Simulation summary

Crystal	Space group	System	experiment	Theory	Remark	Result
BaMgAg	P4/nmm	-	-	PBEsol	-	near-Fermi-level density of states (DOS, window half-width ≈ 0.2 eV) 0.825 states/eV per atom; G_VRH 6.70 GPa; Hill-averaged Young's modulus 18.44 GPa; c11 33.96 GPa; c12 23.06 GPa; c13 22.61 GPa
tetragonal CuIn₅	P4/mmm, #123	under biaxial strain of -3% in the (100) plane	-	LDA	-	near-Fermi-level density of states (DOS, window half-width ≈ 0.2 eV) 0.414 states/eV per atom; total energy per atom referenced to zero strain 6.823 meV per atom; mean biaxial stress (tension positive) -1.849 GPa
monoclinic AuAl	P2₁/m, #11	-	-	PBEsol	-	near-Fermi-level density of states (DOS, window half-width ≈ 0.2 eV) 0.229 states/eV per atom
monoclinic AgCu₄NiBi₂	Pm, #6	-	-	PBEsol	-	near-Fermi-level density of states (DOS, window half-width ≈ 0.2 eV) 0.400 states/eV per atom
Co2Pd2Fe	I4mm	-	-	HSE06	-	near-Fermi-level density of states (DOS, window half-width ≈ 0.2 eV) 0.283 states/eV per atom; spin polarization around the Fermi energy -27.08 %; maximum local spin moment 3.416 Bohr magnetons
tetragonal MnMo₇	P4/mmm, #123	under biaxial strain of +0.8% in the (100) plane	-	r2SCAN	-	near-Fermi-level density of states (DOS, window half-width ≈ 0.2 eV) 0.657 states/eV per atom; spin polarization around the Fermi energy 22.74 %; maximum local spin moment 2.975 Bohr magnetons
trigonal CaYZn₂Ga₂	P3̄m1, #164	-	-	PBEsol	-	near-Fermi-level density of states (DOS, window half-width ≈ 0.2 eV) 0.400 states/eV per atom
Sc4AgNi2Li	R-3m	-	-	HISS	-	near-Fermi-level density of states (DOS, window half-width ≈ 0.2 eV) 0.550 states/eV per atom
tetragonal Hf₅Fe₄Ge	P4/mmm, #123	-	-	vdW-DF3-opt2	-	near-Fermi-level density of states (DOS, window half-width ≈ 0.2 eV) 0.485 states/eV per atom
rhombohedral TiTlBr₆	R3̄, #148	-	-	PBEsol	-	near-Fermi-level density of states (DOS, window half-width ≈ 0.2 eV) 0.433 states/eV per atom; G_VRH 10.45 GPa; Hill-averaged Young's modulus 26.41 GPa; c11 30.76 GPa; c12 9.04 GPa; c13 13.21 GPa
tetragonal FePt₆Au	P4/mmm, #123	-	-	r2SCAN-L	doubtful	near-Fermi-level density of states (DOS, window half-width ≈ 0.2 eV) 0.854 states/eV per atom; spin polarization around the Fermi energy -9.53 %
monoclinic Fe₂Pd₆CuAg	Cm, #8	-	-	PBEsol	-	near-Fermi-level density of states (DOS, window half-width ≈ 0.2 eV) 0.703 states/eV per atom; spin polarization around the Fermi energy -42.21 %; maximum local spin moment 3.002 Bohr magnetons
Zr6GaP2	P-62m	+1.5% biaxial strain in the (0001) plane	-	PBEsol	-	near-Fermi-level density of states (DOS, window half-width ≈ 0.2 eV) 0.377 states/eV per atom; total energy per atom referenced to zero strain 6.369 meV per atom; mean biaxial stress (tension positive) 3.644 GPa
Ir2Ni2Ge3Si	Pm	-	-	LDA	-	near-Fermi-level density of states (DOS, window half-width ≈ 0.2 eV) 0.269 states/eV per atom
trigonal Co₃In₂	P3̄m1, #164	-	-	PBEsol	-	near-Fermi-level density of states (DOS, window half-width ≈ 0.2 eV) 1.213 states/eV per atom; spin polarization around the Fermi energy -49.04 %; G_VRH 32.71 GPa; Hill-averaged Young's modulus 90.26 GPa; c11 181.0 GPa; c12 131.6 GPa
Ni	-	-	ordered moment = 0.6 μB (for Ni, reduced to saturation at 0 K)	OFR2	-	near-Fermi-level density of states (DOS, window half-width ≈ 0.2 eV) 1.478 states/eV per atom; average Fermi velocity 3.040 10⁵ m/s; spin polarization around the Fermi energy -78.31 %; maximum local spin moment 0.678 Bohr magnetons
monoclinic Bi₄P₃Se	Pm, #6	-	-	HSE06	doubtful: it relaxed to a cell whose proportions differ from the given one's by over 8%	near-Fermi-level density of states (DOS, window half-width ≈ 0.2 eV) 0.290 states/eV per atom
tetragonal Ni₅In₂Sn	I4/mmm, #139	-	-	r2SCAN	-	near-Fermi-level density of states (DOS, window half-width ≈ 0.2 eV) 0.595 states/eV per atom
cubic Ir₇Hg	Fm3̄m, #225	under biaxial strain of -0.5% in the (111) plane	-	r2SCAN	-	near-Fermi-level density of states (DOS, window half-width ≈ 0.2 eV) 0.959 states/eV per atom; total energy per atom referenced to zero strain 1.531 meV per atom; mean biaxial stress (tension positive) -3.310 GPa
Sr2IrPtSi2	P-4m2	+3.6% shear strain between [100] and [001]	-	BLYP	-	near-Fermi-level density of states (DOS, window half-width ≈ 0.2 eV) 0.390 states/eV per atom; total energy per atom referenced to zero strain 2.554 meV per atom; shear stress σ_s 0.896 GPa
tetragonal InMn₂Rh₃	P4/mmm, #123	-	-	PBEsol+SOC	-	near-Fermi-level density of states (DOS, window half-width ≈ 0.2 eV) 0.617 states/eV per atom; maximum local spin moment 3.419 Bohr magnetons; max. abs. orbital moment on a single atom 0.028 Bohr magnetons
CrFeH	Pmma	+1.5% biaxial strain in the (100) plane	-	r2SCAN	-	near-Fermi-level density of states (DOS, window half-width ≈ 0.2 eV) 0.745 states/eV per atom; mean biaxial stress (tension positive) 8.481 GPa
orthorhombic La₂Rh₂PdSn₃	Amm2, #38	under biaxial strain of -1% in the (001) plane	-	r2SCAN	-	near-Fermi-level density of states (DOS, window half-width ≈ 0.2 eV) 0.560 states/eV per atom; total energy per atom referenced to zero strain 1.844 meV per atom; mean biaxial stress (tension positive) -1.239 GPa
orthorhombic TaMoCo₃Al₃	Pmm2, #25	-	-	PBEsol	-	near-Fermi-level density of states (DOS, window half-width ≈ 0.2 eV) 0.894 states/eV per atom; spin polarization around the Fermi energy -14.47 %; maximum local spin moment 0.936 Bohr magnetons; MAE per atom (> 0 for easy axis) -0.025 meV per atom; magnetocrystalline anisotropy energy per unit volume (positive values favor an easy axis) -0.302 MJ/m³; orbital magnetic moment μ_L of the most magnetic species 0.024 Bohr magnetons
rhombohedral LiNiO₂	-	2 GPa	-	PBEsol	-	near-Fermi-level density of states (DOS, window half-width ≈ 0.2 eV) 0.594 states/eV per atom; average Fermi velocity 1.659 10⁵ m/s; spin polarization around the Fermi energy 99.89 %; maximum local spin moment 0.735 Bohr magnetons
trigonal Co₃Zn₂Ge	P3̄m1, #164	-	-	r2SCAN	-	near-Fermi-level density of states (DOS, window half-width ≈ 0.2 eV) 0.373 states/eV per atom
monoclinic Ga₃SbN₂As₂	Pm, #6	-	-	HSE06	-	near-Fermi-level density of states (DOS, window half-width ≈ 0.2 eV) 0.014 states/eV per atom
LaCuO3	R-3c	-	-	PBEsol	-	near-Fermi-level density of states (DOS, window half-width ≈ 0.2 eV) 0.268 states/eV per atom
PuPt2	Fd-3m	-	-	SOGGA	-	near-Fermi-level density of states (DOS, window half-width ≈ 0.2 eV) 2.557 states/eV per atom; spin polarization around the Fermi energy 88.04 %; G_VRH 96.68 GPa; Hill-averaged Young's modulus 249.8 GPa; c11 307.9 GPa; c12 146.3 GPa
trigonal BaZrPd₂Sb₂	P3̄m1, #164	under biaxial strain of +1.5% in the (0001) plane	-	LDA	-	near-Fermi-level density of states (DOS, window half-width ≈ 0.2 eV) 0.508 states/eV per atom
rhombohedral Rb₂KHg₃Sb₂	R3̄m, #166	-	-	PBEsol	-	near-Fermi-level density of states (DOS, window half-width ≈ 0.2 eV) 0.866 states/eV per atom
rhombohedral Au₂Al₂C₃	R3m, #160	-	-	PBEsol	-	near-Fermi-level density of states (DOS, window half-width ≈ 0.2 eV) 0.410 states/eV per atom